DFT results

compound	space group	functional	remark	theoretical bandgap energy [eV]	observed
Ba2Ti2Fe2As4O	I4/mmm, #139	hybrid DFT (HSE06)	-	0.00	band gap 0 eV (a metal, no gap)
CaHg2Cl6	P-1, #2	r2SCAN+rVV10	-	3.11	-
C11H7ClFN3O	P-1	hybrid DFT (HSE06)	-	4.15	-
monoclinic ZrF4	-	hybrid DFT (HSE06)	-	7.05	-
BaNb2O6	Pmma, #51	GW (G₀W₀@r2SCAN)	-	3.42	BaNb2O6 (C2221): band gap 3.77 eV (powder, diffuse reflectance)
CuFeAlO4	C2221, #20	hybrid DFT (HSE06)	-	3.28	-
SrHoInCl6	P-31c	hybrid DFT (HSE06)	4f levels left out	4.51	-
scheelite-type YVO4	-	hybrid DFT (HSE06)	-	4.40	YVO4 (I41/amd): band gap 3.8 eV
SrGe2S5	Fd-3m, #227	hybrid DFT (HSE06)	-	3.28	-
LiCa2SiN3	P21/c, #14	DFT (r2SCAN)	-	3.30	-
Sr7O(BO3)4	C2/c, #15	hybrid DFT (HSE06)	-	5.77	-
CmTiO4	P2/c, #13	DFT (r2SCAN)	-	0.00	-
Ag3Au4In	I4/mmm, #139	hybrid DFT (HSE06)	-	0.00	-
LaY5Te6	C2/m, #12	hybrid DFT (HSE06)	-	0.00	-
WCrB2	I41md, #109	DFT (r2SCAN)	-	0.00	-
HfZrGe2	Pmc21	DFT (r2SCAN)	-	0.00	-
InTe	R3m, #160	r2SCAN+rVV10	-	0.72	InTe (tetragonal TlSe-type, I4/mcm): band gap 0.4 eV (77 K, scanning tunnelling spectroscopy)
BaPdTe	P-6m2	r2SCAN+rVV10	-	0.21	-
Sr3CdBr6Cl2	C2/m	hybrid DFT (HSE06)	-	4.42	-
CoMo2S4	C2/c, #15	hybrid DFT (HSE06)	-	1.02	-
Na6PbI8	Fm-3m, #225	hybrid DFT (HSE06)	-	3.94	-
C21H14ClFO2	P-1, #2	hybrid DFT (HSE06)	-	3.17	-
CaAg2TiF8	P2/m, #10	hybrid DFT (HSE06)	-	3.42	-
V2RhIr9	P4/mmm, #123	hybrid DFT (HSE06)	-	0.00	-